At the r²SCAN level, inverse perovskite Nd3SnN shows a mass per unit volume of 7.50 g cm⁻³, an energy relative to competing phases of -22 meV per atom and a D(E_F) of 0.58 per eV per atom.
According to r²SCAN, Ta9O21(PO4) (I-4) has a theoretical E_gap of 3.30 eV.
According to r2SCAN+rVV10, a (010)-oriented surface of Ga2AlAsS3 (Cm) has a surface formation energy of 0.67 J/m^2.
At the r²SCAN level, a (102)-oriented surface of ZnBeGe2N4 (I-4) shows a surface formation energy of 2.15 J/m^2.
At the r²SCAN level, Fe4Ni (Fmmm) shows a formation enthalpy of -0.02 eV per atom.
At the r2SCAN+DMFT at 600 K level, lithium nickel oxide (LiNiO2) (C2/m) shows a share of the density of states projected onto magnetic ions at the poorer edge of that gap of 54 %.
According to r2SCAN+rVV10, As2S5 (Fdd2) has a formation enthalpy of -0.06 eV per atom. Experiment gives As2S5 (amorphous) a formation enthalpy of -0.2153 eV/atom (298 K).
At the r²SCAN level, Mo3Mn3C (Fd-3m) shows a K_0 of 182 GPa.
At the r²SCAN level, aluminium iodide (AlI3) (C2/m) shows a cell volume per atom of 46.2 Å³ per atom. When AlI3 (P21/c) is measured, the volume is 41.17 Å³/atom (diffraction).
According to DD-RSH-CAM with spin-orbit coupling, Rb4OBr2 (I4/mmm) has a theoretical DD-RSH-CAM minimum direct gap minus fundamental gap of 0.00 eV.
According to derived from VASP (r2SCAN) and from the RPA on formation and cohesion (on r2SCAN's orbitals), Sc4FeAl3 (Im-3m) has a formation energy difference (RPA − DFT) of -0.021 eV per atom.
According to r²SCAN, Ag2SiSe3 (P21/c) has a shear modulus G of 14 GPa and a Young's modulus E of 37 GPa.
At the r²SCAN level, TiSi2-type RuAl2 shows a K_0 of 184 GPa.
At the r2SCAN+U level, K2Cu9CdV6O26 (Pm) shows a theoretical E_gap of 1.60 eV.
According to r2SCAN+U, pseudobrookite ferric titanate has a formation enthalpy of -2.27 eV per atom. As measured, it has a formation enthalpy of -1753.5 kJ/mol (pseudobrookite, 298 K).
According to r²SCAN, the (021) surface of Zr2Ru5Si3 (Cmc21) has a surface formation energy of 2.31 J/m^2.
At the r2SCAN+U level, CaFeO2 (P-421m) shows a K_0 of 113 GPa.
According to HSE06, AgIn3Sb2Te2 (P-4m2) has a theoretical E_gap of 0.45 eV.
At the r²SCAN level, Pr2Pd3P4 (C222) shows a mass per unit volume of 7.22 g cm⁻³, an energy relative to competing phases of 23 meV per atom and a D(E_F) of 0.29 per eV per atom.
At the r2SCAN+rVV10 level, CoSn3 (Cmce) shows a maximum local magnetic moment of 0.88 μ_B, a net magnetization of 0.00 T, an abs((N_↑ − N_↓)/(N_↑ + N_↓)) at E_F of 0.00 % and a magnetic energy difference ΔE = E_other − E_FM (lowest-energy other order) of -16 meV per magnetic atom.
At the r2SCANh level, Mg4ZnSe5 (R3m) shows a theoretical E_gap of 3.13 eV.
According to r2SCAN+rVV10, Ca7Sb3N2 (I4/mmm) has a mass per unit volume of 3.81 g cm⁻³, an energy relative to competing phases of 29 meV per atom, an E_coh per atom of 4.05 eV per atom and a D(E_F) of 0.27 per eV per atom.
At the evGW0 level, Zn5Se4S (I-4) shows a theoretical E_gap of 3.08 eV. As measured, ZnS0.2Se0.8 (P63mc) has a band gap of 2.84 eV (nanostructure, UV-vis absorption edge).
According to r²SCAN, YZr4O9 (P1) has a formation enthalpy of -3.64 eV per atom.